First-principles data

HSE06 hybrid DFT gives Cd1 Na2 Pu1 Sb2 (Pmc21, #26) a computed band gap of 0.00 eV.
r2SCAN meta-GGA predicts that Cu2GeO3 (Cc) has an electron effective mass in a direction tilted 8 degrees from the c axis of 0.51 m_e, an effective mass of electrons along the crystallographic b axis of 0.72 m_e and an effective electron mass at 8° to the a* axis of 1.1 m_e.
HSE06 hybrid DFT predicts that CuNpCl5 (C2/c) has a computed Eg^dir of 1.83 eV.
r2SCAN meta-GGA predicts that Al2 Ga2 O9 Sb2 (Pbam, #55) has a n(Ga 4s) per atom summed over filled states of 0.5, a Ga 4s-band center vs. VBM (occupied states) of -6.29 eV, a n(Ga 4p) per atom summed over filled states of 0.8, a Ga 4p-band center vs. VBM (occupied states) of -3.94 eV, a n(Al 3p) per atom summed over filled states of 0.7 and an Al 3p-band center vs. VBM (occupied states) of -4.28 eV.
r2SCAN meta-GGA gives Co1 Ni3 P2 (Ibam, #72) a closest Ni–P contact distance of 2.13 Å and a closest Co–P contact distance of 2.20 Å.
r2SCAN+rVV10 predicts that Cu1 K1 Mg1 Se2 (P2/c, #13) has an average K Bader charge of 0.83 e, an average Cu Bader charge of 0.20 e, an average Mg Bader charge of 1.64 e and an average Se Bader charge of -1.34 e.
r2SCAN meta-GGA predicts that Ag1 Sn1 Yb1 (P-6m2, #187) has a plasma frequency of 1.99 eV, a root mean square (RMS) electron velocity on the Fermi surface of 2.25 ×10⁵ m/s, a λ × ρ0 of 33.1 ×10⁻¹⁶ Ω m², a ħω_p,min of 1.66 eV, a max. plasma freq. of 2.13 eV and a ρ × λ (best axis) of 28.8 ×10⁻¹⁶ Ω m².
r2SCAN meta-GGA gives Na1 Ni1 S3 U1 (Cmcm, #63) a magnetic moment on the nickel atom of -0.69 μ_B and a magnetic moment on the uranium atom of 1.72 μ_B.
r2SCAN meta-GGA predicts that Sn1 Ti5 (P-62m, #189) has an imaginary part of the interband dielectric function at 0.5 eV of 44, an imaginary part of the interband dielectric function at 0.75 eV of 40, an imaginary part of the interband dielectric function at 1 eV of 43, an imaginary part of the interband dielectric function at 1.25 eV of 36, an imaginary part of the interband dielectric function at 1.5 eV of 34 and an imaginary part of the interband dielectric function at 2 eV of 21.
r2SCAN meta-GGA predicts that In6 Ni1 Sr1 (P4/mmm, #123) has a closest Ni–In contact distance of 2.73 Å, an In–In nearest-neighbor distance of 2.77 Å and a closest Sr–In contact distance of 3.54 Å.
r2SCAN meta-GGA predicts that B15 Ca1 Gd2 K7 O30 (R32, #155) has a n(K 3p) per atom summed over filled states of 6.0, a K 3p-band center vs. VBM (occupied states) of -11.59 eV, a n(Gd 5d) per atom summed over filled states of 1.1, a Gd 5d-band center vs. VBM (occupied states) of -2.71 eV, a n(Gd 4f) per atom summed over filled states of 7.1 and a Gd 4f-band center vs. VBM (occupied states) of -1.67 eV.
r2SCAN meta-GGA gives Hf2 Pd3 (C2/m, #12) an unscreened free-carrier plasma energy ħω_p of 3.88 eV, an unscreened plasma energy (minimum over polarisation directions) of 3.34 eV, a lowest plasmon energy ħω_pl of 12.09 eV, a solar absorptance of an opaque sample of 49 %, a daylight transmission at 10 nm thickness of 38 % and a hyperbolic bandwidth of 0.00 eV.
r2SCAN meta-GGA predicts that Cr1 Ni3 Se4 (P-43m, #215) has an average Ni Bader charge of 0.35 e, an average Cr Bader charge of 1.02 e and an average Se Bader charge of -0.52 e.
r2SCAN meta-GGA predicts that Pd1 Rh4 Y5 (P4/mmm, #123) (remark: metallic, and in good metals electrons carry most of the heat) has a ratio of bulk modulus to shear modulus of 3.42, a longitudinal wave velocity of 4.43 km/s, a shear-wave speed cs of 2.03 km/s, an average sound speed v_avg of 2.29 km/s, a Debye temperature θD of 250 K and a κ_min of 0.64 W/(m·K).
r2SCAN+rVV10 predicts that H3 K1 Li2 O3 (P21/m, #11) has an effective hole mass along a direction tilted 21° from the normal to the b–c plane of 3.9 m_e, an effective mass of holes at 21° to the c-axis of 7.6 m_e and a b-axis hole mass mh,b of 8.6 m_e.
In experiments on Mg1 O4 V2 (tetragonally distorted spinel, I-4m2), the ordered moment is 0.47 μB (for V, neutron diffraction). HSE06 hybrid DFT predicts that Mg1 O4 V2 (P1, #1) has a max abs(m) in V atomic spheres of 1.53 μ_B.